Calculated properties

- N2Tc3 [R-3m]: r2SCAN volume 10 Å³ per atom
- Ge2Te [R3m]: r2SCAN+D4 formation energy 0.1 eV per atom
- cubic Br6K2Se: PBE magnetic moment 0.0 μB per atom
- Br4Cs2Pd [Cmce]: r2SCAN+rVV10 magnetic moment 0.0 μB per atom
- CdI2-type Cl2V: PBE magnetic moment 0.0 μB per atom
- Hg2NiO6W [P-1]: r2SCAN+U formation energy -1.2 eV per atom
- AsF9Pb [C2/c]: r2SCAN density 4.57 g/cm³, energy above competing phases 17 meV/atom, cohesive energy 3.36 eV/atom
- Ba3Ni2O12Tc2 [P-4m2]: r2SCAN+U density 6.09 g/cm³
- Fe(OH)3·H2O [Pc]: r2SCAN+U+rVV10 volume 7 Å³ per atom
- Cu4GdPt [F-43m]: r2SCAN+rVV10 magnetic moment 1.3 μB per atom
- Be2V [Fd-3m]: r2SCAN formation energy -0.2 eV per atom
- BCu2S4Y [Ama2]: PBE density 4.32 g/cm³, energy above competing phases 32 meV/atom, cohesive energy 4.56 eV/atom
- Al2MgO4 [P2/c]: r2SCAN bulk modulus 161 GPa; vs experiment: Al2MgO4 (spinel, Fd-3m): bulk modulus 196 GPa
- Cs2I6PbSn [Fm-3m], start: HSE06: GW (G0W0 from HSE06) calculated band gap 1.7 eV; vs experiment: CsPb0.5Sn0.5I3 (alloy, Pnma): band gap 1.34 eV (film, optical absorption)
- CrGeO3(OH) [Pm]: r2SCAN Young's modulus 320 GPa
- AuCsNa2S2 [Pnnm]: HSE06 magnetic moment 0.0 μB per atom